{"formula": "C4N5S3", "sg": "P-1, no. 2", "case": "(100) biaxial strain, ε = -1%", "xc": "rVV10", "mean atomic volume [A^3/atom]": 13.4, "lab value": "unstrained C4N5S3 (P-1): volume = 13.91 Å³/atom (293 K, diffraction)"}
{"formula": "intermetallic CsKInBi", "sg": "R3m, no. 160", "case": "at 1.5 GPa", "xc": "LAK", "mean atomic volume [A^3/atom]": 42.2}
{"formula": "intermetallic Au2SnBi", "sg": "Amm2, no. 38", "xc": "r2SCAN", "mean atomic volume [A^3/atom]": 24.5}
{"formula": "barium lutetium bismuth oxide Ba2LuBiO6", "sg": "R-3, no. 148", "xc": "MACE-MPA-0 (machine-learned potential)", "mean atomic volume [A^3/atom]": 15.9}
{"formula": "intermetallic TiCu2Al", "sg": "P6_3/mmc, no. 194", "case": "(0001) biaxial strain, ε = +0.75%", "xc": "PET-OMat-S (machine-learned potential)", "mean atomic volume [A^3/atom]": 14.3, "lab value": "unstrained TiCu2Al (Fm-3m): volume = 13.66 Å³/atom (diffraction)"}
{"formula": "intermetallic PdCuSn4", "sg": "P4/mmm, no. 123", "case": "ε_[001] = +1.5%, uniaxial", "xc": "r2SCAN", "mean atomic volume [A^3/atom]": 22.5}
{"formula": "Cu2Al3", "sg": "P-3m1", "case": "+0.8% biaxial strain in the (10-10) plane", "xc": "EAM (force field)", "mean atomic volume [A^3/atom]": 16.0}
{"formula": "intermetallic Ti2Co3Cu2", "sg": "R3m, no. 160", "xc": "PBEsol", "mean atomic volume [A^3/atom]": 12.0}
{"formula": "Rb3MnO4", "sg": "I-42m", "case": "at 1 GPa", "xc": "r2SCAN", "mean atomic volume [A^3/atom]": 20.2}
{"formula": "NpOs2Si2", "sg": "I4/mmm", "xc": "HSE06", "mean atomic volume [A^3/atom]": 16.8}
{"formula": "gadolinium zinc silicide GdZnSi", "sg": "P-6m2, no. 187", "xc": "MACE-MPA-0 (machine-learned potential)", "mean atomic volume [A^3/atom]": 20.1}
{"formula": "intermetallic Mg4GaPb", "sg": "P4/mmm, no. 123", "xc": "MACE-MPA-0 (machine-learned potential)", "mean atomic volume [A^3/atom]": 25.0}